First-principles data

Rb2Ba2AsSb [No. 99] was studied in PBEsol+D3(BJ), where its volume equals 42.0 Å3/atom. LuAlNb2O8 [No. 8] was studied in DFT-PBEsol (remark: doubtful), where its harmonic mean of the directional hole effective masses equals 4.617 m₀. MoPt4 [I4/m] (+1% biaxial strain in the (001) plane, other dimensions held) was studied in DFT-r2SCAN, where its mean density of states in a window of roughly ±0.2 eV centred on EF equals 0.896 states/eV per atom, its ΔE vs. the undeformed cell equals 5.758 meV/atom and its average in-plane normal stress (+ tensile, − compressive) equals 5.853 GPa. Within rVV10, Be2F3I [No. 8] is found to have a G_VRH of 6.74 GPa, a Young's modulus (Voigt–Reuss–Hill average) of 17.44 GPa and a ν (Hill average) of 0.293. Within HSE12s, Co6ZnGaSn4 [No. 191] (remark: doubtful) is found to have a volume of 18.7 Å3/atom. Within DFT-HSE06, La2Zn2PSbO2 [P4mm] (+3% uniaxial strain along [100]) is found to have a computed bandgap energy of 0.56 eV. SrRhIrGe2 [No. 119] was studied in PET-OMat-S (machine-learned potential), where its formation enthalpy equals -0.71 eV per atom. Within DFT-PBEsol, LiPbSb [No. 129] is found to have a B0 of 42 GPa. CsRbOsO2F4 [No. 8] ((001)-plane biaxial strain: +1.5%) was studied in DFT-r2SCAN (remark: doubtful: two programs disagree under PBEsol), where its distance from cesium to the closest atom in its first coordination shell equals 3.058 angstrom. Pb2Be2SSe3 [P3m1] was studied in evGW@r2SCAN, where its computed bandgap energy equals 0.67 eV. H-phase Ti2AlN ((0001)-plane biaxial strain: +1%) was studied in DFT-r2SCAN, where its out-of-plane strain normal to (0001) equals -0.584 %. Within DFT-r2SCAN, LiLaSn2O6 [No. 146] is found to have a volume of 12.5 Å3/atom. BaLaTi2O6 [P4/mmm] was studied in DFT (LDA), where its mean density of states in a window of roughly ±0.2 eV centred on EF equals 0.265 states/eV per atom. Sr2NiSi3 [No. 25] was studied in PBEsol+DMFT, where its computed bandgap energy equals 0.00 eV. germania [No. 46] was studied in DFT (LDA), where its computed bandgap energy equals 3.61 eV. In experiments on GeO2 (rutile, P42/mnm), the band gap is 4.68 eV (10 K, optical absorption). Na2AuAs [No. 63] was studied in PET-MAD-S 1.6 (machine-learned potential), where its formation enthalpy equals -0.59 eV per atom. In2Te [Cmcm] (+2% biaxial strain in the (100) plane, other dimensions held) was studied in DFT-PBEsol (remark: without LO-TO splitting), where its ω_max(Γ) equals 106 cm^-1. Ag2In2TeSe3 [No. 5] was studied in DFT-HSE06, where its volume equals 29.7 Å3/atom. Within DFT-r2SCAN, CaCdAl8O14 [C2] (+1.5% uniaxial strain along [010], other dimensions held) is found to have a lowest Γ-point phonon frequency excluding acoustic modes (imaginary reported as negative) of 103.4 cm^-1, an average high-frequency dielectric constant of 2.779 and a long-wavelength index of refraction (isotropic average) of 1.667. ordered Ta0.5Nb0.5P [No. 25] was studied in PBEsol+DMFT, where its maximum dynamically screened moment of a d shell in the paramagnetic state equals 0.042 μB, its largest unscreened (instantaneous) d-shell local moment equals 1.715 μB and its quasiparticle mass enhancement equals 1.044. Pb4HgS3Se2 [No. 107] was studied in r2SCAN-L, where its formation enthalpy equals -0.55 eV per atom. CuCdSn2Sb4 [No. 82] was studied in PET-OMat-S (machine-learned potential), where its G_VRH equals 12.05 GPa, its Young's modulus (Voigt–Reuss–Hill average) equals 32.89 GPa, its elastic constant C11 equals 49.09 GPa, its elastic constant C12 equals 36.93 GPa, its elastic constant C13 equals 35.47 GPa and its elastic constant C33 equals 51.87 GPa. Within PET-OMAD-S (machine-learned potential), CdNbPt2 [No. 123] is found to have a B0 of 164 GPa. Within DFT-PBEsol, Hg3Se2Te [C2] is found to have a formation enthalpy of -0.15 eV per atom. Within AM05, Ti8FeRuPd2 [I4/mmm] is found to have a mean density of states in a window of roughly ±0.4 eV centred on EF of 0.895 states/eV per atom. Ti3Cu2 [No. 139] was studied in SevenNet-0 (machine-learned potential), where its lowest Γ-point phonon frequency excluding acoustic modes (imaginary reported as negative) equals 129.7 cm^-1. Within r2SCAN+rVV10, Pt3TeSSe4 [No. 156] ((0001)-plane biaxial strain: +2%) is found to have a computed bandgap energy of 0.00 eV. LiCuS [No. 63] was studied in DFT-HSE06, where its maximum zone-centre vibrational frequency of the computational cell equals 360.3 cm^-1. Within BLYP, Pt7Au [Fm-3m] (remark: doubtful: it includes the strain energy of another functional's geometry) is found to have a formation enthalpy of 0.11 eV per atom. ScZrSnC [No. 164] was studied in HSEsol (remark: without LO-TO splitting), where its ω_max(Γ) equals 584 cm^-1. Ba2SrCaS4 [P2/m] was studied in PET-OMAD-S (machine-learned potential), where its B0 equals 48 GPa. ScCoAl2 [No. 123] was studied in MS-B86bl, where its mean density of states in a window of roughly ±0.4 eV centred on EF equals 0.705 states/eV per atom.